{"formula": "PbFe2ZrO6", "sg": "R3", "case": "+2% uniaxial strain along [0001], other dimensions held", "xc": "DFT-PBE", "net magnetic moment μ [μB/atom]": 0.00}
{"formula": "ordered InSb₀.₂₅P₀.₇₅", "sg": "P4̄3m", "xc": "PET-OMat-S (machine-learned potential)", "volume [Å³/atom]": 28.8}
{"formula": "Ba3ZrTi2O9", "sg": "Amm2", "xc": "DFT-PBEsol", "volume [Å³/atom]": 13.5}
{"formula": "YAlTaNbO8", "sg": "P2", "case": "on the lattice of YScTaNbO8", "xc": "HSEsol", "theoretical direct gap Eg,dir [eV]": 4.871}
{"formula": "InGaPSb", "sg": "Ima2", "xc": "PET-OMAD-S (machine-learned potential)", "enthalpy of formation [eV/atom]": -0.13}
{"formula": "Fe₄N", "sg": "Pm3̄m", "xc": "DFT (r2SCAN)", "net magnetic moment μ [μB/atom]": 2.17, "measured": "saturation moment per atom = 1.76 μB (γ', low temperature)"}
{"formula": "La2ScAlO6", "sg": "C2/m", "xc": "DFT (r2SCAN)", "average nearest-neighbor distance at the 6-coordinate Sc site [Å]": 2.082}
{"formula": "wurtzite InSb", "sg": "P63mc", "case": "+1% biaxial strain in the (0001) plane", "xc": "DFT-PBEsol", "remark": "without LO-TO splitting", "highest optical phonon frequency at Γ [cm^-1]": 171, "measured": "unstrained InSb (F-43m): highest zone-centre phonon = 179.5 cm⁻¹ (300 K, THz-TDS and far-FTIR reflectivity)"}
{"formula": "Ga6BSi2", "sg": "P-62m", "xc": "DFT (r2SCAN)", "theoretical electronic band gap [eV]": 0.00}
{"formula": "MgAl₂HfO₆", "sg": "P4/mmm", "case": "at 6 GPa", "xc": "mBJ", "theoretical electronic band gap [eV]": 3.71}
{"formula": "Pb₃C₂Ge", "sg": "I4̄m2", "xc": "DFT-PBEsol", "remark": "doubtful", "electronic density of states near the Fermi level (within about 0.2 eV) [states/eV per atom]": 0.240}
{"formula": "ordered Nb₀.₅Ta₀.₅B", "sg": "P4/mmm", "xc": "DFT-PBE", "C13 [GPa]": 86.05, "C33 [GPa]": 566.3, "C44 [GPa]": 124.7, "νH": 0.229, "isotropic aggregate VP [km s⁻¹]": 6.772, "speed of sound (shear waves, polycrystal) [km s⁻¹]": 4.013}